DFT results

When VPdAs [P-62m, hexagonal] is calculated with DFT-LDA, the highest magnetic moment on any atom is 1.21 μ_B, the saturation magnetisation μ_0M_s is 0.00 T, the magnitude of the spin polarization at the Fermi level is 0.00 % and the magnetic energy difference ΔE = E_other − EFM (lowest-energy other order) is -15 meV per magnetic atom.
When Ba4Zn3Fe2Si3O16 [P1] is calculated with HSE06 hybrid DFT (remark: the magnetic order is undecided), the highest magnetic moment on any atom is 3.70 μ_B, the saturation magnetisation μ_0M_s is 0.00 T and the magnetic energy difference ΔE = E_other − EFM (lowest-energy other order) is -259 meV per magnetic atom.
We ran PBEsol+DMFT at 600 K with a fixed double counting, paramagnetic on Ca8La4Ni3Ti6N18 [I4/mmm, tetragonal] and found that its DMFT bandgap Eg in the PM phase is 0.0 eV, its DMFT quasiparticle mass enhancement m*/mb is 2.47, its Sommerfeld parameter γ per f.u. in dynamical mean-field theory (DMFT) is 66.1 mJ/(mol K²), its largest equal-time local moment along one axis in DMFT is 1.14 μ_B and its largest PM-state long-lived site magnetic moment along one axis calculated with DMFT is 0.63 μ_B.
When NaBaOsReO6 [F-43m] is calculated with HSE06 hybrid DFT, the net magnetization is 0.00 Bohr magnetons per atom.
When CaAg2VO4 [P-1] is calculated with r²SCAN+U, the density is 5.24 g/cm^3, the decomposition energy (negative if stable) is 39 meV/atom and the total DOS at the Fermi energy is 0.04 per eV per atom.
When CaScCF [P2/m, monoclinic] is calculated with r2SCAN meta-GGA, the formation energy is -1.77 eV per atom.
We ran r2SCAN meta-GGA on K2O [P-62m, hexagonal] and found that its density is 2.68 g/cm^3, its decomposition energy (negative if stable) is 44 meV/atom and its E_coh is 2.64 eV per atom. In experiments on K2O (Fm-3m), the cohesive energy is 789 kJ/mol (atomization enthalpy from thermochemical formation enthalpies). In experiments on K2O (cubic, Fm-3m), the density is 2.32 g/cm³ (293 K, listed as specific gravity).
We ran HSE06 hybrid DFT on Li5RuO4 [C2/m] and found that its theoretical VBM–CBM gap is 3.01 eV.
We ran r2SCAN meta-GGA on the (01-11) surface of Co2AlSi2 [P-3m1] (no spin) and found that its work function Φ is 4.68 eV.
When Ba3NiTe4 [I-4m2, tetragonal] is calculated with r2SCAN meta-GGA, the highest magnetic moment on any atom is 0.76 μ_B, the saturation magnetisation μ_0M_s is 0.00 T, the magnitude of the spin polarization at the Fermi level is 1 % and the magnetic energy difference ΔE = E_other − EFM (lowest-energy other order) is -19 meV per magnetic atom.
We ran r2SCAN meta-GGA on InNbO3 [P21/c] and found that its theoretical direct band gap is 0.87 eV.
We ran r²SCAN+rVV10 on YBiIrSe5 [C2/m] and found that its net magnetization is 0.00 Bohr magnetons per atom.
We ran r2SCAN meta-GGA on AuAlWO6 [C2/m] and found that its mean atomic volume is 12.8 Å³ per atom.
When Sr3IrO5 [Immm, orthorhombic] is calculated with r2SCAN meta-GGA, the density is 6.09 g/cm^3, the decomposition energy (negative if stable) is 137 meV/atom and the E_coh is 5.21 eV per atom.
When Ag3B2 [P-3, trigonal] is calculated with r2SCAN meta-GGA, the density is 8.66 g/cm^3, the decomposition energy (negative if stable) is 137 meV/atom, the E_coh is 4.06 eV per atom and the total DOS at the Fermi energy is 0.20 per eV per atom.
When Mo4Te3 [C2/m, monoclinic] is calculated with r²SCAN+rVV10, the formation energy is -0.14 eV per atom.
We ran r²SCAN+U on Zn2InMoO5 [R3m] (remark: the magnetic order is undecided) and found that its net magnetization is 0.33 Bohr magnetons per atom.
When MgRu2O8 [P1, triclinic] is calculated with HSE06 hybrid DFT, the theoretical direct band gap is 0.62 eV.
We ran r2SCAN meta-GGA on CrB2 [P63/mmc, hexagonal] and found that its formation energy is -0.33 eV per atom. In the lab, CrB2 (hexagonal, P6/mmm) shows a formation enthalpy of -129.8 kJ/mol.
When Ge2O3 [P21/c, monoclinic] is calculated with r²SCAN+U, the mean atomic volume is 12.1 Å³ per atom.
We ran r2SCAN meta-GGA on K3ZrSeBrF4 [I4mm, tetragonal] and found that its net magnetization is 0.00 Bohr magnetons per atom.
When Gd4O5 [P42mc, tetragonal] is calculated with r2SCAN meta-GGA, the theoretical VBM–CBM gap is 0.18 eV.
We ran r2SCAN meta-GGA on pyrochlore Ca2Ru2O7 and found that its G is 95 GPa and its Young's modulus is 240 GPa.
When CrRuTe3 [C2/m, monoclinic] is calculated with r²SCAN+rVV10, the mean atomic volume is 23.0 Å³ per atom.
We ran r²SCAN+U+rVV10 on Co2HfSnO6 [R3, rhombohedral] and found that its formation energy is -2.18 eV per atom.
When Sr2ZnCoO4 [Pmc21] is calculated with r²SCAN+U, the theoretical VBM–CBM gap is 2.49 eV.
When AgFe4F14 [Pnnm, orthorhombic] is calculated with HSE06 hybrid DFT, the HSE06-calculated average altermagnetic (AM) splitting of opposite-spin bands is 0.127 eV.
When CaVO3 [P4mm, tetragonal] (transition: Néel) is calculated with HSE06 fit to orders, Monte Carlo, the Néel temperature TN from a fit to HSE06 energies of magnetic orderings is 56 K.
We ran r²SCAN+U on SrCo2GeO6 [C2/m, monoclinic] and found that its mean atomic volume is 12.2 Å³ per atom.
We ran r2SCAN meta-GGA on Mo5N4 [Cm, monoclinic] and found that its mean atomic volume is 10.7 Å³ per atom.
When Co2P [Fm-3m, cubic] is calculated with r2SCAN meta-GGA, the mean atomic volume is 11.1 Å³ per atom. As measured, Co2P (Pnma) has a volume of 10.92 Å³/atom (diffraction).
We ran r²SCAN+rVV10 on Sc8Zr3S13 [P-1, triclinic] and found that its average discharge voltage to a 0.05 V cutoff vs. Li metal is 0.28 V, its Li storage capacity down to 0.05 V is 664 mAh/g and its volume change on Li uptake down to 0.05 V is 91 %.